Computed values

Formula, Space group, Case, Functional, Remark, me* [m_e], expt.
Ba₂ZnSeO₆, "R3̄m, rhombohedral", -, PBEsol, -, 0.31, -
Ge₂SnSiO₈, "Pmmm, orthorhombic", -, r²SCAN, -, 0.28, -
Zn₂SeO, "P4̄m2, tetragonal", -, MVS, -, 0.18, -
monoclinic CBr₄, -, at 8 GPa, HSE06+D3(BJ), -, 1.36, -
LaSeBr, "Pnma, orthorhombic", -, r²SCAN, -, 1.05, -
Sb₂O₃, "P6₃mc, hexagonal", -, r²SCAN, -, 0.46, -
BiAlO₃, "R3m, rhombohedral", -, rSCAN, -, 0.31, -
C₁₈H₁₆S₂, "P2₁/c, monoclinic", -, PBEsol+D3, -, 2.69, -
orthorhombic KNbO₃, -, at 10 GPa, mTASK, -, 0.46, -
C₈H₇BrO₂, "P1̄, triclinic", "+2% biaxial strain in the (001) plane, other dimensions held", rVV10, -, 6.45, -
Sc₂AlGaN₄, "Pm, monoclinic", at 20 GPa, PBEsol, -, 0.59, -
β-KrF₂, "P4₂/mnm, tetragonal", at 8 GPa, r2SCAN+rVV10, -, 0.75, -
ScInGaAlSe₆, "R3, rhombohedral", -, PBEsol, doubtful, 0.13, -
RuAgF6, R-3, -2.4% uniaxial strain along [0001], r²SCAN, doubtful, 1.88, -
CO₂, "P4₂/mnm, tetragonal", at 4 GPa, HSE06+D3, doubtful: two programs disagree under rev-vdW-DF2, 0.81, -
C₅H₄Br₂OS₂, "C2/c, monoclinic", at 2 GPa, HSE06+D3(BJ), -, 0.98, -
Ruddlesden–Popper Ba₃Hf₂S₇, "I4/mmm, tetragonal", -, SCAN+rVV10, -, 0.27, -
Pb₂Mg₂SeTe₃, "P4̄m2, tetragonal", -, r²SCAN, -, 0.75, -
C24H15BiF6O8S8, P-1, -, r2SCAN+D3(BJ), -, 2.49, -
Mg₂CdHgTe₄, "I4̄, tetragonal", -1.5% biaxial strain in the (001) plane, TASK, -, 0.25, -
LuZrSbO6, P312, -, r²SCAN, -, 0.48, -
SrTaSbO₆, "P312, trigonal", -, BLYP, -, 0.57, -
ZnO, "P3m1, trigonal", +3.6% biaxial strain in the (0001) plane, BLYP, -, 0.14, unstrained ZnO (P63mc): electron mass = 0.3 m_e
Ga5Al3Se5S3, P3m1, -, LDA, -, 0.56, -